Computed values

Calculations on CrMnP₂S₆ (C2) (biaxially strained by +1.5% in the (001) plane) with HSE06 yield a magnetization M of 0.90 μB/atom. Calculations on TiSiC₂ (P3m1) (fixed ZrSiC₂ cell) with PBEsol yield a calculated smallest direct gap of 0.897 eV. With PBE, we obtain for an ultrathin sheet of ordered W₀.₅Mo₀.₅O₃ (uniaxially strained in-plane by -1%, normal to a shortest lattice vector) a m_h* (harmonic average over directions) of 1.201 m_0, an E_strain of 1.079 meV/atom and a uniaxial stress (tension positive) of -1.617 N/m. Calculations on SrCo₄O₇ (C2/c) with PBE+U yield an atomic volume of 14.5 Å^3/atom. Calculations on Rb₃Ag₃Bi₂ (P6̄m2) with PET-OMAD-S (machine-learned potential) yield a lowest zone-center optical phonon frequency (negative if imaginary) of -63.94 cm-1. Calculations on In2Ga2Se3Te (P3m1) with HSE06@PBE yield a calculated smallest direct gap of 0.755 eV. Calculations on CrFePtPd (Pmm2) (+2.25% shear strain between [001] and [010]) with PBEsol yield a mean distance to the closest neighbouring atom of 2.633 Å, a shortest bond length from Fe to its first coordination sphere of 2.632 Å and a distance from iron to the furthest atom in its first coordination sphere of 2.698 Å. Calculations on AlGaMgO₄ (R3m) with vdW-DF-C09 yield an atomic volume of 10.5 Å^3/atom. Calculations on Sc₁₂MnCoTe₄ (P6̄2m) (biaxially strained by +1.5% in the (0001) plane) with PBEsol yield a strain component in the direction normal to (0001) of -1.143 %. With PET-OMat-S+D3(BJ) (machine-learned potential), we obtain for ordered Mg₀.₂Zn₀.₈O (I4̄m2) (pressurized to 5 GPa) an atomic volume of 11.7 Å^3/atom. With PBEsol, we obtain for TaPbS₂ (P6₃/mmc) (remark: doubtful: it includes the strain energy of another functional's geometry) an E_f of -0.93 eV atom⁻¹. Measurements on NbN (P-6m2) find a volume of 10.44 Å³/atom (diffraction). With SevenNet-0 (machine-learned potential), we obtain for WC-type niobium(III) nitride an atomic volume of 11.1 Å^3/atom. With rSCAN, we obtain for TiGeSi₂O₈ (Immm) (biaxially strained by +2% in the (100) plane) a m_h* (harmonic average over directions) of 1.642 m_0, an E_strain of 9.495 meV/atom and an average in-plane stress (σ_xx + σ_yy)/2 (tensile > 0) of 8.661 GPa. Calculations on HfSi (hafnium monosilicide) (Cmmm) (fixed TiSi cell) with PBE yield a lowest zone-center optical phonon frequency (negative if imaginary) of 166.7 cm-1. With rVV10, we obtain for ScB₃N₄ (Imm2) (pressurized to 3 GPa) an atomic volume of 9.6 Å^3/atom. With PBE, we obtain for Ba₂TiNbS₆ (P3̄m1) a DOS near E_F (about ±0.2 eV) of 0.107 states/eV per atom. Calculations on quadruple perovskite CaCu₃Mn₄O₁₂ with PBE yield an E_f of -1.52 eV atom⁻¹. Calculations on Mg₄SnGeSi₂O₁₂ (P1) (biaxially strained by +2% in the (100) plane) with PBEsol yield a distance from silicon to the furthest atom in its first coordination sphere of 1.675 Å and a strain component in the direction normal to (100) of -1.518 %. Calculations on fluorite-type CoSi2 (Fm-3m) (at 10 GPa) with r2SCAN yield a calculated energy gap of 0.00 eV. With PBE, we obtain for CuPt-ordered GaP₀.₅As₀.₅ (R3m) (+0.5% strain applied along the [112̄0] axis) (remark: without LO-TO splitting) a highest-frequency Γ mode without LO–TO splitting of 338 cm-1. As measured, Sb2O5 (C2/c) has a volume of 11.37 Å³/atom (diffraction). Calculations on Sb₂O₅ (antimonic oxide) (P2₁/c) with r2SCAN+rVV10 yield an atomic volume of 11.3 Å^3/atom. With PBE, we obtain for GaAlSe₃ (C2/m) a mean distance between the Se site and its first-shell neighbors of 2.538 Å. In experiments on Ge (Fd-3m), the volume is 22.64 Å³/atom (298 K, diffraction). Calculations on simple cubic Ge (Pm-3m) with PBE+D3(BJ) yield an atomic volume of 19.2 Å^3/atom. With LDA, we obtain for CsCl-type LaZn (Pm3̄m) (biaxially strained by -3% in the (111) plane) a DOS near E_F (about ±0.2 eV) of 0.937 states/eV per atom, a ⟨v_F⟩ of 4.826 10⁵ m/s, an E_strain of 17.39 meV/atom and an average in-plane stress (σ_xx + σ_yy)/2 (tensile > 0) of -3.800 GPa.